Al<sub>2</sub>AsP (space group P3m1) by PBE+D3(BJ) => lowest optical phonon at the zone centre (negative if imaginary) 85.55 cm⁻¹
hexagonal Si<sub>3</sub>Ta<sub>5</sub> by GGA-PBE => volume 16.1 Å³ per atom; vs experiment: Si3Ta5 (I4/mcm): volume = 15.44 Å³/atom (diffraction)
ScTaO4 (space group P-4m2) by GGA-PBE => volume 10.8 Å³ per atom
FeB-type SiTh by GGA-PBEsol => formation energy -0.73 eV per atom; vs experiment: formation enthalpy = -30.6 kcal/mol (298 K)
CaCuS<sub>2</sub> (space group P4/mmm) by r²SCAN => bulk modulus 68 GPa
CoCs<sub>2</sub>F<sub>6</sub>Li (space group P-3m1) by r²SCAN => largest spin moment on one atom 3.200 μB
Co<sub>9</sub>NbTaTi (space group P4mm), +0.8% isotropic strain within the (100) plane by GGA-PBE => computed band gap 0.00 eV
C<sub>2</sub>Ge<sub>2</sub>PbZr<sub>3</sub> (space group Cmm2) by GGA-PBE => volume 22.6 Å³ per atom
Mg3B2O6 (space group Pnnm), -1.5% biaxial strain in the (010) plane by PET-MAD-S 1.6 (machine-learned potential) => energy relative to the unstrained cell 4.379 meV/atom, mean in-plane stress, positive in tension -5.146 GPa
TaSe2 (space group R-3m), on the lattice of TaS2 by PBE+D3(BJ) => resistivity times mean free path, ρλ (in the basal plane) 9.427 10⁻¹⁶ Ω m², resistivity times mean free path, ρλ (along c) 26.10 10⁻¹⁶ Ω m²
ScHfMo2Ga2 (space group Amm2), -1.5% uniaxial strain along [010] by GGA-PBEsol (remark: doubtful: the average over energy may be far from the value at the Fermi level itself, and can even change the other way) => density of states within about 0.4 eV of the Fermi level 0.716 states/eV per atom
CdZnO2 (space group P4/mmm) by LDA => volume 11.7 Å³ per atom
BiSb<sub>2</sub>ScSe<sub>2</sub>Te<sub>4</sub>, 2D sheet, uniaxial strain ε<sub>xx</sub> = -1.5%, x ∥ shortest lattice vector by GGA-PBE (remark: doubtful) => electron affinity 4.50 eV
MoN<sub>2</sub>Ti (space group P-3m1), [1-100] axis strained uniaxially by +1% by GGA-PBE => mean transverse strain -0.220 %
Se<sub>8</sub>W<sub>3</sub>Zr (space group P-6m2) by GFN1-xTB (tight binding) (remark: without LO-TO splitting) => highest zone-center phonon 299 cm⁻¹
MoW (space group Pmm2), +2.4% strain along the [010] axis, no transverse cell relaxation by GGA-PBEsol => mean distance to the nearest neighbour 2.720 Å, shortest distance from W to its first shell of neighbours 2.719 Å, longest distance from W to its first shell of neighbours 2.768 Å
W2MoSi6 (space group C222), -3% biaxial strain in the (010) plane by GGA-PBEsol => lattice constant a 4.438 Å, lattice constant b 8.080 Å, lattice constant c 6.396 Å, density 9.153 g/cm³, mean distance to the nearest neighbour 2.487 Å, shortest distance from W to its first shell of neighbours 2.507 Å
AlAs<sub>3</sub>GaIn<sub>2</sub>Sb (space group Amm2), Amm2-ordered, unlike-pair fraction 100% by PET-MAD-S 1.6 (machine-learned potential) => formation energy -0.36 eV per atom
Mo<sub>2</sub>NbW (space group Fm-3m) by PET-OMat-S (machine-learned potential) => bulk modulus 245 GPa
PtSi<sub>2</sub>Ti (space group P4/mmm), cell parameters taken from TiNiSi<sub>2</sub> by BLYP => density of states within about 0.2 eV of the Fermi level 0.590 states/eV per atom, mean Fermi velocity 4.229 10⁵ m/s
TiVO4 (space group I-4m2) by PET-OMat-S (machine-learned potential) => volume 11.6 Å³ per atom
MgSb<sub>2</sub>Si (space group R3m) by r²SCAN => volume 30.9 Å³ per atom
C<sub>5</sub>Si<sub>4</sub>Sn (space group R3m), +1.5% isotropic strain within the (10-10) plane by GFN1-xTB (tight binding) (remark: doubtful) => electron effective mass 0.67 electron masses
CuSbS2 (space group Pnma), +0.5% uniaxial strain along [001] by GGA-PBEsol => lattice constant a 6.005 Å, lattice constant b 3.758 Å, lattice constant c 14.21 Å, density 5.167 g/cm³, mean distance to the nearest neighbour 2.321 Å, shortest distance from Cu to its first shell of neighbours 2.258 Å; vs experiment: CuSbS2 (orthorhombic chalcostibite, Pnma): a = 6.021, b = 3.802, c = 14.501 Å (powder XRD, on the paper's own axes); unstrained CuSbS2 (orthorhombic, Pnma): density = 4.98 g/cm³
ScInN2 (space group P4/mmm) by PET-OMat-S+D3(BJ) (machine-learned potential) => bulk modulus 185 GPa
Al<sub>6</sub>Cu<sub>5</sub>Rh (space group Pmmm) by GGA-PBEsol => formation energy -0.36 eV per atom
AgInCuSn (space group Pm), +2.4% biaxial strain in the (001) plane by LDA => density of states within about 0.2 eV of the Fermi level 0.341 states/eV per atom, energy relative to the unstrained cell 5.854 meV/atom, mean in-plane stress, positive in tension 2.148 GPa
tausonite (O<sub>3</sub>SrTi), [111] axis strained uniaxially by -1.2% by GW (G0W0 from LDA) => computed band gap 3.42 eV; vs experiment: unstrained O3SrTi (perovskite, Pm-3m): band gap = 3.25 eV (ellipsometry)
Au<sub>3</sub>CuNi<sub>2</sub>Sn<sub>2</sub> (space group Amm2) by PET-OMat-S (machine-learned potential) => shear modulus (Hill average) 25.82 GPa, Young's modulus (Hill average) 71.02 GPa, Poisson's ratio (Hill average) 0.375, longitudinal speed of sound in a polycrystal 3.258 km/s, transverse speed of sound in a polycrystal 1.456 km/s, elastic Debye temperature 189.5 K
MoNbS<sub>8</sub>W<sub>2</sub> (space group P3m1), +1.6% isotropic strain within the (0001) plane by PBE+D3(BJ) => lattice constant a 3.238 Å, lattice constant c 23.93 Å, density 6.214 g/cm³, mean distance to the nearest neighbour 2.430 Å, shortest distance from S to its first shell of neighbours 2.419 Å, longest distance from S to its first shell of neighbours 2.451 Å
O<sub>6</sub>Pb<sub>2</sub>SnZr (space group P4mm) by MACE-MPA-0 (machine-learned potential) (remark: without LO-TO splitting) => highest zone-center phonon 695 cm⁻¹
NbS<sub>2</sub>Sn (space group P6<sub>3</sub>/mmc), 4.5 GPa by r²SCAN => volume 20.0 Å³ per atom; vs experiment: NbS2Sn (P63/mmc) at ambient pressure: volume = 20.78 Å³/atom (diffraction)